DFT results

Compound & Symmetry & System & Method & Formation enthalpy [eV/atom] & measured \\
\hline
NaLiS & P4/nmm, tetragonal & - & r2SCAN+rVV10 & -1.41 & - \\
PbSn$_3$Te$_4$ & Pm$\bar{3}$m, cubic & - & r2SCAN+rVV10 & -0.33 & - \\
Cu$_2$S & C2/c, monoclinic & - & r2SCAN & -0.19 & Cu2S (α): formation enthalpy = -81.17 kJ/mol (298.15 K) \\
BaGe2P2 & P42mc & - & PBE & -0.54 & - \\
Fe$_3$O$_2$F$_5$ & C222$_1$, orthorhombic & - & r2SCAN+U & -2.28 & - \\
MgFe$_2$As$_2$ & P$\bar{4}$m2, tetragonal & - & r2SCAN & -0.23 & - \\
ScCoIn$_2$ & Cmcm, orthorhombic & non-spin-polarized & r2SCAN & -0.23 & - \\
antifluorite Ca$_2$Si & - & - & r2SCAN & -0.55 & Ca2Si (Pnma): formation enthalpy = -168 kJ/mol (powder, 298 K, Knudsen effusion mass spectrometry and microbalance) \\